Simulation summary

Experimentally, SrO2 (I4/mmm) has a volume of 13.76 Å³/atom (diffraction). SrO2 (Cmcm) was studied in r2SCAN, where its atomic volume equals 17.4 Å³ per atom.

monoclinic Pt$_{4}$Au (C2/m) was studied in PBEsol, where its atomic volume equals 15.4 Å³ per atom.

Within HISS, orthorhombic CuVO$_{3}$ (Cmcm) is found to have an atomic volume of 14.2 Å³ per atom.

Within optPBE-vdW, tetragonal MgPtPd$_{2}$ (P4/mmm) ((001)-plane biaxial strain: +1%) is found to have an atomic volume of 15.8 Å³ per atom.